DFT results

crystal, symmetry, system, method, remark, result, experiment
YAu₂S₄O₁₆, "C2/m, No. 12", -, r2SCAN, -, root-mean-square displacement of Y along one axis at 298 K 0.085 Å; root-mean-square displacement of Au along one axis at 298 K 0.089 Å; root-mean-square displacement of S along one axis at 298 K 0.090 Å; root-mean-square displacement of O along one axis at 298 K 0.116 Å, -
interface between Ti₀.₇Al₀.₃O₁.₃₅N₀.₃₄ and Si, -, -, r2SCAN, a learned potential made the glass; this method failed its lab check, density ρ of the insulating film 3.462 g/cm^3; ε_∞ of the gate dielectric 5.023, -
amorphous hafnium-oxygen (33.3 at.% Hf and 66.7 at.% O), -, "substitutional iron on the hafnium site (Fe_Hf), ⟨…⟩ over sites", r2SCAN, the same calculation in HSE06 failed its lab check; a learned potential made the glass, transition level ε(0/1-) measured from the VBM 1.07 eV; transition level ε(1-/2-) measured from the VBM 2.95 eV; transition level ε(2-/3-) measured from the VBM 4.51 eV, -
KCr(C₂O₄)₂·2H₂O, "C2/m, No. 12", -, r2SCAN+SOC, -, μ_orb of Cr (spins ∥ [1 0 0.13]) -0.020 μ_B, -
FeSrBa₂O₆, "Fm3̄m, No. 225", -, HSE06, -, magnitude of the largest Fe magnetic moment within atomic spheres 2.68 μ_B; magnitude of the largest O magnetic moment within atomic spheres 0.19 μ_B, -
Si(111) on top of AgScSe₂(101̄0), -, -, r2SCAN+rVV10, -, work of separation per unit area 1.91 J/m²; interface dipole Δ -0.13 eV, -
half-Heusler CoTiSb, -, -, revTPSS, -, lattice parameter a 5.821 Å, "a = 5.883 Å (C1b half-Heusler, X-ray powder diffraction)"
amorphous Si2N2O, -, "Cd on Si's site, mean over sites", HSE06, this method missed its lab check in oxides; a learned potential made the glass; only 1 of 6 sites gave a value, "vertical CTL (-1 → 0) vs. VBM 0.12 eV; vertical charge transition level below the CBM, charge -1 to 0 4.66 eV", -
GeAt₄O₁₂, "P1̄, No. 2", "germanium-on-astatine antisite defect (Ge_At), Wyckoff position 2i (0.01, 0.72, 0.33), chemical potentials set by the decomposition products", r2SCAN with HSE06 band edges, -, defect formation energy at the valence band maximum (q = +1) 1.82 eV, -
beta-SeO₂, "Pmc2₁, No. 26", -, r2SCAN+rVV10 and r2SCAN, -, m*_pol (electron) 2.1 mₑ, -
IrNaKF₆, "P312, No. 149", -, r2SCAN, -, absolute local spin moment on Ir including SOC 0.07 μ_B; total m_s (with SOC) 0.15 μB per formula unit, -
Au₄Ag₃Ca₂, "Fmmm, No. 69", Au-197 Mossbauer data, r2SCAN, -, QS(Au) -2.03 mm/s; EFG V_zz (Au) -19.2 ×10²¹ V/m²; η_Q(Au) 0.08, -